Simulation summary

* NiCoFe (space group No. 156), on the lattice of RuCoNi: PBEsol+SOC net moment 1.64 μB/atom; vs observed: unstrained Fe0.333Co0.333Ni0.333 (alloy, Fm-3m): saturation moment per atom 1.702 μB (5 K, SQUID magnetometry)
* Co6BGe2 (space group No. 189): PBEsol+SOC net moment 0.59 μB/atom
* VW2HfO8 (space group No. 21), on the lattice of HfTi2VO8: DFT (r2SCAN) net moment 0.11 μB/atom
* Al4CoCdO8 (space group No. 216): DFT (PBEsol) net moment 0.21 μB/atom
* GaCuU (space group No. 189): PBEsol+SOC net moment 0.75 μB/atom
* Ir7Cr (space group No. 225), +1.5% biaxial strain in the (111) plane: DFT (PBEsol) net moment 0.19 μB/atom
* HgMnTe2 (space group No. 166), spins parallel: DFT (r2SCAN) net moment 0.86 μB/atom
* CrCuBaF6 (space group No. 5): MS2 net moment 0.33 μB/atom
* MnPb4Se2Te3 (space group No. 107), -2.4% biaxial strain in the (001) plane: DFT (PBEsol) (remark: not the ground state) net moment 0.50 μB/atom
* NiCo3 (space group No. 187): mTASK net moment 1.58 μB/atom
* AlCo4Ti5 (space group No. 123): AM05+SOC net moment 0.31 μB/atom
* L12 Pt3V: LDA (VWN) net moment 0.32 μB/atom; vs observed: saturation moment per atom 0.0253 μB (Cu3Au type, atomically ordered)
* Au3CuNi8 (space group No. 187), at 1.5 GPa: DFT (PBEsol) (remark: doubtful) net moment 0.26 μB/atom
* RhNa3O4 (space group No. 139): hybrid DFT (HSE06) net moment 0.25 μB/atom
* NiCuBaF6 (space group No. 5): MGGAC net moment 0.33 μB/atom
* Al3Fe5 (space group No. 229), -1% biaxial strain in the (001) plane: DFT (LDA) net moment 0.51 μB/atom